* SmAlO$_3$ (R$\bar{3}$c), (12$\bar{3}$2) surface plane: r2SCAN specific surface energy 1.72 J m-2
* CsAlMo$_2$O$_8$ (P$\bar{3}$m1): DD-r2SCANH with spin-orbit coupling excess of the smallest direct bandgap over the fundamental bandgap at the DD-r2SCANH level 0.00 eV
* ThP (Fm$\bar{3}$m), (100) surface plane: PBE electron work function 3.03 eV
* Ra$_2$SiS$_4$ (P2$_1$/m), P dopant on a S site: the study of a defect (r2SCAN, against HSE06's band edges) defect formation energy at mid-gap under the most favorable growth conditions 0.98 eV
* Na$_3$VS$_4$ (P$\bar{4}$2$_1$c): r2SCAN E$_f$ -1.23 eV/atom
* ZrW (Pm$\bar{3}$m): PBE mass density 12.10 g cm⁻³, energy above the convex hull of competing phases 357 meV per atom, energy of cohesion 7.05 eV/atom, DOS at E$_F$ 1.64 per eV per atom
* KGeBr3 (R3c): HSE06 calculated direct band gap 2.33 eV
* 1000 °C-grown ZnTe + 30% MgTe alloy (anion share 0.45, N dopant at 10^15.87 atoms/cm³): VASP (PBEsol with hybrid band edges) log10 of the hole concentration in cm⁻³ 15.91, acceptor level E$_A$ 0.0951 eV, dopant supersaturation -0.254 eV
* TiNbC$_2$ (P4/mmm): r2SCAN magnetic moment 0.00 Bohr magnetons per atom
* Mo$_3$N$_2$S$_6$ (Amm2): r2SCAN+D4 E$_f$ -0.79 eV/atom
* GaOBr (Pmmn): r2SCAN+rVV10 E$_f$ -1.54 eV/atom
* Pt2PbSn (P-6m2): r2SCAN E$_f$ -0.44 eV/atom
* 5-micron zincblende BP film with a doping level of 2 x 10^15 cm^-3: VASP (PBE) V$_{BR}$ 258 V, critical field E$_c$ 0.614 MV/cm, field giving 10⁴ impact ionizations per electron per centimeter 0.759 MV/cm, drift velocity of electrons at breakdown 1.35 10⁷ cm/s
* NaGeSiH (P3m1): r2SCAN mass density 2.91 g cm⁻³, energy above the convex hull of competing phases 5 meV per atom, energy of cohesion 3.13 eV/atom
* half-Heusler MgNiBi, (110) surface plane: RPBE ΔE_H (RPBE) -0.38 eV, ΔE$_{ads}$(CH$_3$) at the RPBE level 0.71 eV, difference in adsorption energy (H minus CH$_3$) calculated with the RPBE functional -1.09 eV
* Ag$_2$Au$_3$S$_5$ (C2/m): HSE06 calculated bandgap energy 0.83 eV
* K$_2$NiF$_6$ (Fm$\bar{3}$m), spin polarisation off: r2SCAN cell volume per atom 14.4 Å3/atom
* orthorhombic perovskite KHgF$_3$, element: F, temperature: 800, vacancies: 0: PET-MAD corrected by r2SCAN, by classical dynamics (remark: an upper limit) log₁₀ of the MD-simulated 800 K F self-diffusivity D* (defect-free lattice, DFT-corrected machine-learning potential, may be an upper limit) -6.51 cm²/s, log F-ion conductivity (or upper bound) of the defect-free crystal at 800 K -1.50 log₁₀ of S/cm
* Sc$_2$MgZrAs$_4$ (Cmmm): r2SCAN magnetic moment 0.00 Bohr magnetons per atom
* NbP (I41md): r2SCAN cell volume per atom 16.0 Å3/atom
* AcNiGe$_2$ (Pmmn), (012) surface plane, spin polarisation off: r2SCAN electron work function 4.24 eV
* YH$_3$ (P6$_3$/mmc): r2SCAN+rVV10 cell volume per atom 9.5 Å3/atom; vs expt.: YH3 (P-3c1): volume = 9.57 Å³/atom (diffraction)
* CsRu2P2 (Amm2): r2SCAN+rVV10 cell volume per atom 23.9 Å3/atom
* ThZnAsN (Cmc21): HSE06+D3 calculated direct band gap 2.12 eV, mass density 8.33 g cm⁻³, energy above the convex hull of competing phases 234 meV per atom